First-principles data

At the PBEsol level, M'-type yttrium tantalate(010) (10.8 Å thick film) shows an ionization potential of 7.64 eV. According to PBE, a neutral Cd interstitial in Cd3SSeTe in P3m1 (24-atom cell) has a greatest distance moved by any host atom of 0.159 Å. At the PBE0@PBE level, SrSbBr(100) in Fdd2 (6.2 Å thick film) (remark: doubtful: the cells may differ in a second way, such as a distortion that only some of them made, so their differences needn't come from the stated change) shows an ionization potential of 4.67 eV. According to HSE06, a sheet of r-BN in R3m (4 layers) has a theoretical VBM–CBM gap of 5.37 eV. When BN (R3m) is measured, the optical gap is 6.15 eV (film, 1 layer, 4 K, deep-UV reflectance contrast). At the PBEsol level, the (11-20) surface of AgInTe2 in R3m (6.6 Å film) shows an ionization potential of 4.70 eV. According to PBEsol, the (0 1 0) surface of HfRu4Si4Sr in C2/m (6.2 Å film) has a DOS within ~0.2 eV of E$_{F}$ of 0.658 states/eV per atom. At the r²SCAN level, Ga$_{4}$B$_{2}$Sb$_{3}$P$_{3}$ in P1 (remark: doubtful: it includes the strain energy of another functional's geometry) shows an E$_{form}$ of -0.08 eV per atom. At the LDA level, CuSrBaO$_{3}$ in Imm2 shows a theoretical VBM–CBM gap of 0.00 eV.